Computed values

We ran DFT (PBEsol) on CuCo<sub>5</sub> (space group Cmmm) and found that its volume is 10.5 Å³ per atom.

When VSe (vanadium monoselenide) (space group P6<sub>3</sub>/mmc) (+1.6% strain applied along the [1-100] axis) is calculated with DFT-LDA (remark: not the ground state), the density of states within about 0.2 eV of the Fermi level is 1.078 states/eV per atom, the mean Fermi velocity is 2.228 10⁵ m/s, the spin polarisation near the Fermi level is 63.01 % and the largest spin moment on one atom is 2.763 μB.

When HgB<sub>4</sub>O<sub>7</sub> (mercury tetraborate) (space group Cmcm) is calculated with DFT (PBEsol) (remark: without LO-TO splitting), the highest zone-center phonon frequency is 1184 cm⁻¹.

We ran DD-RSH-CAM on CdZn3Se4 (space group I-42m) and found that its calculated band gap is 2.52 eV. Measurements on CdZn3Se4 (alloy, F-43m) find a band gap of 2.46 eV (film, 15 K, photoluminescence).